DFT results

Calculations on IrPd3B2 [C2/m] with r2SCAN yield an interband ε2 averaged over 800–2500 nm of 36.
Calculations on InAtBr₂ [No. 12] with r2SCAN+rVV10 yield a closest In–Br contact distance of 2.72 Å and a closest In–At contact distance of 2.97 Å.
Calculations on SrSn2Te3 [P-3m1] with HSE06 yield a calculated minimum direct band gap of 1.03 eV, a bandgap calculated with spin–orbit coupling (SOC) of 0.84 eV and a calculated smallest direct gap including spin–orbit coupling (SOC) of 0.84 eV.
Calculations on Ba₃Sr₃Ga₄ [No. 38] with r2SCAN yield a dNN(Ga–Ga) of 2.49 Å, a closest Sr–Ga contact distance of 3.45 Å and a closest Ba–Ga contact distance of 3.46 Å.
With r2SCAN, we obtain for FePd₂ [No. 71] a magnetisation μ0M of 1.06 T and a Fermi-level spin polarization of -48 %.
With r2SCAN, we obtain for Ca₂IrCuGa [No. 44] an Ir 5d PDOS per atom integrated over occupied states of 8.5, a mean energy of the filled iridium 5d states measured from the Fermi level of -2.35 eV, a Cu 3d PDOS per atom integrated over occupied states of 9.8, a mean energy of the filled copper 3d states measured from the Fermi level of -3.20 eV, a Ga 4s PDOS per atom integrated over occupied states of 1.5 and a mean energy of the filled gallium 4s states measured from the Fermi level of -6.62 eV.
With r2SCAN, we obtain for BaNi2As4 [Fddd] a worst-axis ρ0λ of 33.9 ×10⁻¹⁶ Ω m².
With r2SCAN+rVV10, we obtain for Tl₂PdBr₂Cl₂ [No. 65] a principal EFG component Vzz at the Tl site of 3.50 ×10²¹ V/m², an EFG asymmetry parameter η at the Tl site of 0.93, a principal EFG component Vzz at the Br site of 33.9 ×10²¹ V/m², an EFG asymmetry parameter η at the Br site of 0.06, a modulus of the bromine nuclear quadrupole coupling e²Qq/h of 253 MHz and a highest pure quadrupole resonance frequency of bromine of 127 MHz.
With r2SCAN, we obtain for LiBaGe2 [Pnma] a Ba 5d partial density of states at the Fermi level per eV per Ba atom of 0.29, a Ge 4s partial density of states at the Fermi level per eV per Ge atom of 0.006 and a Ge 4p partial density of states at the Fermi level per eV per Ge atom of 0.26.
With r2SCAN, we obtain for Ta₃NbFe₂ [No. 123] an interband ε2 at 3 eV of 19 and an interband ε2 at 5 eV of 14.
Calculations on CsKZnSn [No. 11] with r2SCAN yield a CBM effective mass of 0.96 m₀.
With r2SCAN, we obtain for Sc₂TaAl₉ [No. 123] an atomic volume of 17 Å³/atom.
With r2SCAN+rVV10, we obtain for Ti₂Te₃Se [No. 6] a plasma energy ħω_p of 1.94 eV, a square root of the mean-square Fermi velocity of 3.32 ×10⁵ m/s, a ρ0λ product of 47.2 ×10⁻¹⁶ Ω m², a lowest Drude plasma frequency of 0.80 eV, a maximum plasma frequency of 2.34 eV and a ρλ product along the best axis of 32.2 ×10⁻¹⁶ Ω m².
With r2SCAN, we obtain for ZrTi₃N₄ [No. 221] an interband ε2 at 3 eV of 1.7 and an interband ε2 at 5 eV of 7.1.
Calculations on Li₂NpZr₂S₆ [No. 12] with r2SCAN yield a closest Li–S contact distance of 2.58 Å, a closest Zr–S contact distance of 2.59 Å and a closest Np–S contact distance of 2.75 Å.
With r2SCAN, we obtain for NiPt2Sn4 [C2/m] a bandgap calculated with spin–orbit coupling (SOC) of 0.00 eV.
With r2SCAN, we obtain for KNOF2 [Pnma] a K 3p PDOS per atom integrated over occupied states of 6.0, a mean energy of the filled potassium 3p states measured from the valence band edge of -9.56 eV, a N 2p PDOS per atom integrated over occupied states of 2.5, a mean energy of the filled nitrogen 2p states measured from the valence band edge of -6.69 eV, an O 2p PDOS per atom integrated over occupied states of 4.0 and a mean energy of the filled oxygen 2p states measured from the valence band edge of -6.91 eV.
With r2SCAN, we obtain for Eu₂RuRh₄B₄ [No. 69] a D(EF) of 0.63 per eV per atom.
Calculations on C2H7CuNO6P2 [P21/c] with r2SCAN+rVV10 yield a modulus of the copper nuclear quadrupole coupling e²Qq/h of 82.4 MHz and a highest pure quadrupole resonance frequency of copper of 41.3 MHz.
With r2SCAN+U, we obtain for Ce₂SeF₄ [No. 166] a Ce 5d PDOS per atom integrated over occupied states of 1.1, a mean energy of the filled cerium 5d states measured from the valence band edge of -4.86 eV, a Ce 4f PDOS per atom integrated over occupied states of 1.2, a mean energy of the filled cerium 4f states measured from the valence band edge of -0.16 eV, a Se 4p PDOS per atom integrated over occupied states of 4.7 and a mean energy of the filled selenium 4p states measured from the valence band edge of -1.61 eV.
Calculations on Cs₃Pb₂CeSe₆ [No. 12] with r2SCAN+rVV10 yield a Pb 6s partial density of states at the Fermi level per eV per Pb atom of 0.53, a Pb 6p partial density of states at the Fermi level per eV per Pb atom of 0.020, a Ce 5d partial density of states at the Fermi level per eV per Ce atom of 0.19, a Ce 4f partial density of states at the Fermi level per eV per Ce atom of 0.85 and a Se 4p partial density of states at the Fermi level per eV per Se atom of 0.72.
With r2SCAN+rVV10, we obtain for K₂PaSb₂Se₆ [No. 12] a convex hull distance ΔE_hull of 39 meV/atom, a cohesive energy of 3.80 eV/atom, a mass per unit volume of 4.91 g/cm^3 and a formation energy per atom including spin-orbit coupling of -1.017 eV/atom.
With r2SCAN+U, we obtain for Ca₂TiNbO₆ [No. 11] an effective mass of electrons along the crystallographic b axis of 0.65 m₀, an electron effective mass along [101] of 0.72 m₀ and an electron effective mass along [101̄] of 34 m₀.
With r2SCAN, we obtain for HfRuZn₁₁ [No. 12] an unscreened Drude plasma energy of 3.89 eV, a smallest principal Drude plasma energy ħω_p of 3.55 eV, a lowest volume plasmon energy Ep of 13.59 eV, a plasmonic figure of merit −ε′/ε″ at 633 nm of 0.08, an αs (opaque sample) of 38 % and a light transmittance τv of a 10 nm layer of 21 %.
With r2SCAN, we obtain for GaTaF₆ [No. 225] an average net Bader charge per Ga atom of 0.98 e, an average net Bader charge per Ta atom of 3.29 e and an average net Bader charge per F atom of -0.71 e.
With r2SCAN+rVV10, we obtain for Y₅Bi₂Sb₂ [No. 64] a worst-axis ρ0λ of 48.3 ×10⁻¹⁶ Ω m² and a transport spin polarisation of 23 %.
Calculations on Ba4PbZr3O12 [Im-3m] with r2SCAN yield a Zr 4d PDOS per atom integrated over occupied states of 1.9, a mean energy of the filled zirconium 4d states measured from the valence band edge of -2.61 eV, an O 2p PDOS per atom integrated over occupied states of 5.1 and a mean energy of the filled oxygen 2p states measured from the valence band edge of -1.59 eV.
Calculations on C₁₀H₁₆ClNO₄ [No. 11] with r2SCAN+rVV10 yield an electron mass parallel to the a-axis of 0.97 m₀ and an effective mass of electrons along the crystallographic b axis of 17 m₀.
Calculations on Ca2RuIrGe2 [Ibam] with r2SCAN yield a R at λ = 450 nm of 37 %, a R at λ = 550 nm of 45 %, a R at λ = 633 nm of 51 % and a R at λ = 650 nm of 51 %.
Calculations on K2NaCa2TiSi7O19(OH) [P-1] with r2SCAN shifted to the HSE06 gap yield a real part of the refractive index at 589 nm with the electric field 14° off the a axis of 1.62, a RI (λ = 589 nm, close to the ac-plane normal) of 1.62 and a refractive index (589 nm, 14° from c) of 1.65.
With r2SCAN, we obtain for CmAlH₆ [No. 166] a modulus of the hydrogen nuclear quadrupole coupling e²Qq/h of 0.049 MHz and a highest pure quadrupole resonance frequency of hydrogen of 0.045 MHz.
As measured, CdCr2Se4 (Fd-3m) has a bulk modulus of 81 GPa (powder, 300 K, synchrotron XRD in helium). With r2SCAN, we obtain for spinel CdCr2Se4 [Fd-3m] a bulk modulus of 73 GPa.